NbZrHf₂N₄ [P3m1], under 5 GPa by DFT (PBEsol) -> unit cell dimension a 3.051 Å, c-axis length 11.34 Å, crystal density 10.84 g/cm3, average nearest-neighbour interatomic distance 2.242 Å, Nb-site bond length averaged over the 6 nearest neighbours 2.250 Å
GaInPAs [R3m] by DFT (PBE) -> unit cell dimension a 4.141 Å, c-axis length 20.28 Å, crystal density 4.805 g/cm3, average nearest-neighbour interatomic distance 2.460 Å, shortest In–X distance (X in the first shell) 2.555 Å, longest center-to-vertex distance in the In coordination polyhedron 2.672 Å
Mo₂TaN₃ [P6̄m2], uniaxial strain ε = +2% along [0001] by DFT (PBEsol) -> unit cell dimension a 2.840 Å, c-axis length 17.45 Å, crystal density 11.31 g/cm3, average nearest-neighbour interatomic distance 2.185 Å, shortest N–X distance (X in the first shell) 2.168 Å, longest center-to-vertex distance in the N coordination polyhedron 2.221 Å
AuTe2I [Pmma], +3% biaxial strain in the (010) plane by r2SCAN meta-GGA -> unit cell dimension a 13.38 Å, b-axis lattice constant 4.033 Å, c-axis length 4.949 Å, crystal density 7.202 g/cm3, average nearest-neighbour interatomic distance 2.912 Å, shortest Au–X distance (X in the first shell) 2.713 Å; vs experimental value: AuTe2I (Pmma): a = 12.579, b = 4.056, c = 4.741 Å (diffraction, on the paper's own axes)
zinc silicon nitride [P6̄m2] by PBE+D3(BJ) -> unit cell dimension a 3.141 Å, c-axis length 5.394 Å, crystal density 4.378 g/cm3, average nearest-neighbour interatomic distance 1.813 Å
nickel digermanide [Cmce] by r2SCAN meta-GGA -> unit cell dimension a 10.83 Å, b-axis lattice constant 5.736 Å, c-axis length 5.724 Å, crystal density 7.617 g/cm3, average nearest-neighbour interatomic distance 2.483 Å; vs experimental value: a = 10.83, b = 5.763, c = 5.762 Å (on the paper's own axes)
Ni3TeO6 [R3], -1% biaxial strain in the (0001) plane by r2SCAN meta-GGA -> unit cell dimension a 5.046 Å, c-axis length 13.89 Å, crystal density 6.500 g/cm3, average nearest-neighbour interatomic distance 1.962 Å, shortest Te–X distance (X in the first shell) 1.922 Å, longest center-to-vertex distance in the Te coordination polyhedron 1.968 Å; vs experimental value: unstrained Ni3TeO6 (R3): a = 5.109, c = 13.767 Å (292 K, diffraction)
AlMnLa₂O₆ [P4/mmm], under 16 GPa by DFT (PBEsol) -> unit cell dimension a 3.706 Å, c-axis length 7.418 Å, crystal density 7.428 g/cm3, average nearest-neighbour interatomic distance 1.999 Å, shortest Mn–X distance (X in the first shell) 1.853 Å, longest center-to-vertex distance in the Mn coordination polyhedron 1.878 Å